Computed values

Crystal & Symmetry & Case & Method & Remark & Result & expt. \\
\hline
TiSSe & - & ultrathin sheet, +2.4% in-plane uniaxial strain perpendicular to the shortest lattice vector, other dimensions fixed & GFN1-xTB (tight binding) & - & E(ε) − E(0) 2.457 meV/atom; uniaxial stress as force per unit width (positive for tension) 0.985 N/m & - \\
SnSi$_{3}$CGe$_{3}$ & No. 8 & - & GFN1-xTB (tight binding) & - & cell volume per atom 20 Å³/atom & - \\
CSnO4 & P21 & - & DFT (r2SCAN) & doubtful: it includes the strain energy of another functional's geometry & heat of formation -1.3 eV atom⁻¹ & - \\
antiperovskite Cr$_{3}$GaN & No. 221 & -3.6% (001) biaxial strain & SevenNet-0 (machine-learned potential) & - & cell volume per atom 11 Å³/atom & - \\
HfCrNbN$_{3}$ & No. 107 & - & DFT (PBE) & - & calculated E$_{g}$ 0.0 eV & - \\
lithium niobate (LiNbO$_{3}$) & No. 15 & - & DFT (r2SCAN) & - & cell volume per atom 12 Å³/atom & LiNbO3 (R3c): volume 10.63 Å³/atom (293 K, diffraction) \\
sulfur (S) & No. 152 & - & PET-MAD-S 1.6 (machine-learned potential) & doubtful: it relaxed to a cell whose proportions differ from the given one's by over 8% & cell volume per atom 28 Å³/atom & S (Fddd): volume 25.76 Å³/atom (298 K, diffraction) \\
SnGe5N8 & R-3m & -0.8% biaxial strain in the (11-20) plane & DFT (r2SCAN) & doubtful & hole eff. mass (directional harmonic avg.) 0.836 m0 & - \\
silicon carbide (SiC) & No. 187 & uniaxial [1$\bar{1}$00] strain of +2% & r2SCAN+rVV10 & - & E(ε) − E(0) 8.458 meV/atom; axial stress under uniaxial loading (tensile positive) 9.711 GPa & - \\
WMoN$_{2}$ & No. 156 & - & DFT (PBE) & - & lattice constant a 2.858 Å; c 11.51 Å; density 12.55 g/cm^3; ⟨d$_{NN}$⟩ 2.163 Å; shortest W–neighbor distance in the first coordination shell 2.136 Å; maximum first-shell bond length around tungsten 2.255 Å & - \\
AuGaSSe & R3m & - & SevenNet-l3i5 (machine-learned potential) & - & heat of formation -0.1 eV atom⁻¹ & - \\
Sr$_{2}$GaBiO$_{6}$ & No. 225 & lattice parameters set to Sr$_{2}$GaTaO$_{6}$ values & hybrid DFT (HSE06) & - & calculated E$_{g}$ (direct) 1.629 eV & - \\